Task: estimate the DFT-r2SCAN result for a (100)-oriented slab of indium phosphide (about 14 Å thick, with N for the outermost P).
Answer: conduction band minimum below the vacuum level 4.54 eV

Q: What does DFT-PBEsol give for Ge substituting for Te (site 1 of 5) in Ga7Te10 [R32] (1 in 20)?
A: The ΔE_sub is 1.53 eV.

Q: What does PET-OMAD-S (machine-learned potential) give for a neutral vacancy on the S sublattice (site 3 of 7) in trigonal NbW3S7Se [P3m1] (36-atom cell, from the pure elements) (remark: doubtful: it includes the strain energy of another functional's geometry)?
A: The defect formation enthalpy ΔHf is 3.54 eV.

Task: estimate the DFT-PBEsol result for a neutral As vacancy (site 8 of 8) in In5Al3As8 [Pm] (32-atom cell) (remark: doubtful).
Answer: total magnetic moment per cell 0.412 Bohr magnetons and maximum site-projected spin moment 0.036 Bohr magnetons

Task: estimate the HSE12 result for AcOBr [P4/nmm].
Answer: calculated band gap Eg 5.92 eV

Q: What does DFT-r2SCAN give for tetragonal Ti5Co3Al2 (110) [P4/mmm] (6.1 Å film) (remark: doubtful)?
A: The surface energy σ is 2.04 J/m².

Q: What does DFT-r2SCAN give for orthorhombic silver indium telluride [Pna2_1]?
A: The volume per atom is 34.1 Å^3/atom.
Experimentally, AgInTe2 (I-42d) has a volume of 33.02 Å³/atom (diffraction).

Q: What does SevenNet-0 (machine-learned potential) give for tetragonal Rh4CuAl5 [P4/mmm]?
A: The formation energy per atom is -0.94 eV per atom.

Q: What does r2SCAN+rVV10 give for hexagonal La3MnGaS7 [P6_3] (remark: not the ground state)?
A: The calculated largest spacing between adjacent energy levels near the Fermi level is 1.379 eV and the calculated energy gap between occupied and unoccupied states is 1.379 eV.

Task: estimate the DFT-PBEsol result for monoclinic CaAu3Sn3 (110) [P2_1/m] (8.0 Å film).
Answer: electron work function 3.92 eV

Q: What does optB86b-vdW give for Ta replacing Mo (site 2 of 3) in monoclinic WMo3S2Se6 [Pm] (1 in 6) (remark: doubtful)?
A: The total magnetic moment per cell is 0.031 Bohr magnetons and the maximum site-projected spin moment is 0.006 Bohr magnetons.

Task: estimate the PET-MAD-S 1.6 (machine-learned potential) result for monoclinic Sc3AsS [P2_1/m].
Answer: formation energy per atom -1.47 eV per atom

Q: What does DFT-r2SCAN give for cubic EuPd3 (111) [Pm-3m] (4.7 Å film)?
A: The magnetic moment per atom is 1.58 μB per atom.

Task: estimate the OFR2 result for L12 CrNi3.
Answer: volume per atom 10.7 Å^3/atom

Q: What does TM give for orthorhombic YGe (100) [Pnma] (3.9 Å film)?
A: The average DOS within approximately ±0.2 eV of the Fermi level is 1.152 states/eV per atom.

Q: What does DFT-PBEsol give for cubic PbNbF6 [Fm-3m] (remark: doubtful: a missing or small moment may come from starting with too little spin, or none)?
A: The average DOS within approximately ±0.2 eV of the Fermi level is 1.835 states/eV per atom.

Task: estimate the r2SCAN+D3(BJ)-ATM result for a neutral Rb vacancy in RbGaPH [P3m1] (36-atom cell).
Answer: calculated largest spacing between adjacent energy levels near the Fermi level 2.219 eV and calculated energy gap between occupied and unoccupied states 0.000 eV

Task: estimate the PET-OMat-S (machine-learned potential) result for a neutral Ba self-interstitial in tetragonal BaZnIn6 [P4/mmm] (32-atom cell, from the pure elements).
Answer: defect formation enthalpy ΔHf 0.71 eV

Task: estimate the r2SCAN-L result for a neutral Ru vacancy (site 2 of 2) in BiRu2AlO6 [R3] (40-atom cell).
Answer: average DOS within approximately ±0.4 eV of the Fermi level 0.345 states/eV per atom, spin polarisation of the electronic states near the Fermi level -60.87 %, total magnetic moment per cell 10 Bohr magnetons and maximum site-projected spin moment 1.207 Bohr magnetons

Q: What does BEEF-vdW give for tetragonal YZnNiGe2 [I-4m2]?
A: The average DOS within approximately ±0.2 eV of the Fermi level is 0.232 states/eV per atom.

Q: What does DFT-PBEsol give for rhombohedral Sc4RhPd2Au (10-10) [R-3m] (4.0 Å film)?
A: The electron work function is 3.30 eV.

Task: estimate the DFT-PBEsol result for trigonal In2Ga2N3As (11-20) [P3m1] (3.5 Å film).
Answer: ionization energy 5.47 eV

Task: estimate the DFT-r2SCAN result for monoclinic FeTeO3F (001) [P2_1/c] (12.3 Å film) (remark: not the ground state).
Answer: maximum site-projected spin moment 3.959 Bohr magnetons

Task: estimate the DFT-r2SCAN result for neutral Ag on the Hf site in hexagonal HfAgZn [P-62m] (27-atom cell).
Answer: average DOS within approximately ±0.4 eV of the Fermi level 0.568 states/eV per atom

Q: What does HSE03+SOC give for orthorhombic YBiO2Se [Cmcm]?
A: The volume per atom is 17.9 Å^3/atom.

Task: estimate the DFT (LDA) result for Pb replacing In in tetragonal Zr2InSn [P4/mmm] (1 in 8).
Answer: average DOS within approximately ±0.4 eV of the Fermi level 0.584 states/eV per atom

Q: What does DFT-r2SCAN give for the (010) surface of V4Cr3 [Cm] (7.2 Å film)?
A: The average nearest-neighbor distance ⟨dNN⟩ is 2.349 Å, the vertical distance between the film's topmost and bottommost nuclei is 5.761 Å and the smallest interatomic separation is 2.199 Å.

Task: estimate the r2SCAN+rVV10 result for monoclinic Sc2AlNbO7 (010) [Cm] (8.9 Å film).
Answer: conduction band minimum below the vacuum level 2.48 eV

Task: estimate the r2SCAN+SOC result for Al replacing B (site 1 of 3) in monoclinic Nb2B3 [C2/c] (1 in 30).
Answer: average DOS within approximately ±0.4 eV of the Fermi level 0.280 states/eV per atom

Task: estimate the HISS result for Pb replacing Mg in tetragonal MgTi2Sn [P4/mmm] (12.5% Pb).
Answer: average DOS within approximately ±0.4 eV of the Fermi level 0.512 states/eV per atom

Q: What does PET-OMat-S (machine-learned potential) give for Pb substituting for Al (next to 9 Al and 3 Cr) in CrAl5 [C2/c] (1 in 30)?
A: The ΔE_sub is 2.23 eV.

Task: estimate the r2SCAN+D3(BJ)-ATM result for neutral Zn on the Hg site in tetragonal CdHg2ZnTe4 [P-42m] (32-atom cell, from the pure elements).
Answer: defect formation enthalpy ΔHf -0.68 eV